DFT (r2SCAN) predicts that magnesium metagermanate (#155) (+1.6% (11-20) biaxial strain) has an out-of-plane strain ε_⊥ for the (11-20) orientation of -1.104 %.
GW (G0W0 from LDA) gives cubic perovskite caesium tin bromide a calculated lowest direct band-gap energy E_dir of 1.151 eV.
DFT-PBE gives Ru2Co2CuAl3 (#10) (-1.5% (001) biaxial strain) a volume of 12.4 Å³/atom.
DFT (LDA) gives MgHg2PAs (#156) a c33 of 103.7 GPa and a c44 of 23.21 GPa.
DFT (r2SCAN) gives RuCo2Si6 (#71) (remark: doubtful: it includes the strain energy of another functional's geometry) a formation energy of -0.35 eV per atom.
SevenNet-0 (machine-learned potential) gives Hf2ZrTiO8 (Pmm2) a volume of 11.1 Å³/atom.
DFT-PBEsol predicts that cobalt monosilicide (#225) has a formation energy of 0.02 eV per atom. When CoSi (P213) is measured, the formation enthalpy is -100 kJ/mol (298 K).
DFT-PBEsol predicts that Mn5CdTe (#123) has a formation energy of 0.38 eV per atom.
DFT (LDA) gives lithium scandium oxide (#92) a calculated VBM–CBM gap of 4.31 eV.
DFT-PBE gives Cd4Hg2SSe5 (#156) (remark: without LO-TO splitting) a highest-frequency Γ mode without LO–TO splitting of 243 1/cm.
PET-OMat-S (machine-learned potential) gives SnNiPF (#123) a volume of 17.4 Å³/atom.
WC predicts that HfW2VO8 (#115) (remark: doubtful: it includes the strain energy of another functional's geometry) has a formation energy of -2.37 eV per atom.
GFN1-xTB (tight binding) predicts that W2MoNbS8 (#156) has a volume of 17.0 Å³/atom.
DFT-PBE gives Ge3Sc2Se3Te3 (#12) (under uniaxial strain of +1.6% in the [001] direction) an a-axis lattice constant of 12.71 Å, a unit-cell parameter b of 5.778 Å, a unit-cell parameter c of 8.273 Å, a calculated density of 5.297 g/cm³, an average nearest-neighbour interatomic distance of 2.793 Å and a d_min(Sc–first shell) of 2.729 Å.
DFT (r2SCAN) gives Pb2BiNbO6 (#38) (-1% (010) biaxial strain) a volume of 16.8 Å³/atom.
DFT-PBEsol gives ordered SrZr0.5Ti0.5O3 (#99) (at a pressure of 2 GPa) a volume of 12.9 Å³/atom.
PET-OMat-S (machine-learned potential) predicts that Chevrel-phase Mo6TlSe8 has a formation energy of -0.51 eV per atom.
DFT-PBEsol predicts that ordered NaBr0.75Cl0.25 (#221) (-1% (001) biaxial strain) has a directional harmonic mean hole mass ⟨1/m_h*⟩⁻¹ of 0.988 m₀, an E(ε) − E(0) of 1.315 meV/atom and an average in-plane stress (σ_xx + σ_yy)/2 (tensile > 0) of -0.586 GPa.
GW (G0W0 from PBE) predicts that InGaN2 (P3m1) has a calculated lowest direct band-gap energy E_dir of 0.720 eV. Experimentally, In0.5Ga0.5N (alloy, wurtzite, P63mc) has a band gap of 1.75 eV (film, 295 K, optical absorption).
PET-MAD-S 1.6 (machine-learned potential) gives gamma-CuBr (F-43m) (+1.6% uniaxial strain along [110]) a volume of 22.6 Å³/atom. Experimentally, unstrained CuBr (F-43m) has a volume of 23.09 Å³/atom (diffraction).
PBE+D3(BJ) predicts that vanadyl trifluoride (#14) has a calculated density of 2.953 g/cm³, an average nearest-neighbour interatomic distance of 1.713 Å, an a-axis lattice constant of 4.854 Å, a unit-cell parameter b of 12.52 Å, a unit-cell parameter c of 4.791 Å and a cell angle beta (conventional cell) of 106.8 °. Experimentally, it has a = 5.569, b = 5.007, c = 9.341 Å (single crystal, single-crystal X-ray diffraction, on the paper's own axes). Experimentally, VOF3 (phase not stated) has a density of 2.459 g/cm³ (293 K, pycnometry).
DFT-PBEsol gives TiRuIr2O8 (#47) (+2% (001) biaxial strain) a N(E) within ~0.4 eV of E_F of 0.546 states/eV per atom.
PBE0 predicts that GdYO3 (P3m1) (remark: doubtful: the step to a band edge, which was taken from another method's bands, may not hold here) has a calculated VBM–CBM gap of 6.53 eV.
PBE+D3(BJ) gives ordered InTe0.375Se0.375S0.25 (#156) (under uniaxial strain of +1.2% in the [1-100] direction) an a-axis lattice constant of 4.144 Å, a unit-cell parameter c of 33.60 Å, a calculated density of 5.365 g/cm³, an average nearest-neighbour interatomic distance of 2.706 Å, a d_min(S–first shell) of 2.593 Å and a distance from S to its farthest first-shell neighbor of 2.605 Å.